RuLa₃Si [Pm3̄m] by HSE06 -> volume 30.9 Å³ per atom
ordered Cd₀.₁₂₅Zn₀.₈₇₅S [P3m1] by r2SCAN -> volume 20.3 Å³ per atom
Be₅Hg₂S₇ [I4̄m2] by SevenNet-0 (machine-learned potential) -> volume 17.4 Å³ per atom
Mo [Im-3m] by PET-MAD-S 1.6 (machine-learned potential) -> volume 15.8 Å³ per atom [experiment: volume = 15.57 Å³/atom (diffraction)]
Ni3Se4 [R-3m] by r²SCAN+rVV10 -> volume 17.1 Å³ per atom [experiment: Ni3Se4 (C2/m): volume = 16.79 Å³/atom (diffraction)]
RhNiCo₂W₂ [C2], (001) in-plane biaxial strain of +1.6% by r2SCAN -> volume 12.9 Å³ per atom
Al₅AgCo₄ [P4/mmm] by MACE-MPA-0 (machine-learned potential) -> volume 12.4 Å³ per atom
C₄H₅BrN₂O [P1̄], (001) in-plane biaxial strain of -3% by PET-MAD-S 1.6+D3(BJ) (machine-learned potential) -> volume 10.6 Å³ per atom [experiment: unstrained C4H5BrN2O (P-1): volume = 11.53 Å³/atom (293 K, diffraction)]
Bi₂UO₆ [P3̄m1], (0001) in-plane biaxial strain of +0.5% by PBEsol -> volume 13.8 Å³ per atom
Nb₃ZrSe₈ [R3̄m] by rev-vdW-DF2 -> volume 23.0 Å³ per atom
HgSb2 [P-3m1] by r2SCAN -> volume 29.9 Å³ per atom
C₅FeO₅ [C2/c] by PET-OMAD-S+D3(BJ) (machine-learned potential) -> volume 15.4 Å³ per atom [experiment: volume = 16.01 Å³/atom (diffraction)]
Al₂In₂BP₅ [Cm] by PBEsol -> volume 20.1 Å³ per atom
CoCaGe [P4/nmm], 6 GPa by HISS -> volume 17.3 Å³ per atom
r-Al₂Ti, (001) in-plane biaxial strain of +0.75% by PET-OMAD-S (machine-learned potential) -> volume 15.7 Å³ per atom [experiment: unstrained Al2Ti (Cmmm): volume = 16.09 Å³/atom (diffraction)]
SiGeSb₂Se₆ [R3] by HSE06+D3 -> volume 27.0 Å³ per atom
SrLiSeF [P4/nmm] by PBEsol -> volume 18.6 Å³ per atom
Pt₃Fe₈Mn [P2/m] by r2SCAN (remark: not the ground state; doubtful: it relaxed to a cell whose proportions differ from the given one's by over 8%) -> volume 13.3 Å³ per atom
Co₆Nb₇ mu phase, 8 GPa by r2SCAN -> volume 13.6 Å³ per atom
Li₈Pt [I4/mmm], (001) in-plane biaxial strain of -1.2% by r2SCAN (remark: doubtful) -> volume 16.7 Å³ per atom
SnLiNO [Pmmn] by r2SCAN -> volume 10.6 Å³ per atom
YRuIn5 [P4/mmm] by PBEsol -> volume 22.3 Å³ per atom
Zn₄Pd₃CuBa₂ [C222] by PBEsol -> volume 20.1 Å³ per atom
POBr3 [Pmn21] by r²SCAN+D3(BJ) -> volume 32.1 Å³ per atom [experiment: POBr3 (Pnma): volume = 29.13 Å³/atom (diffraction)]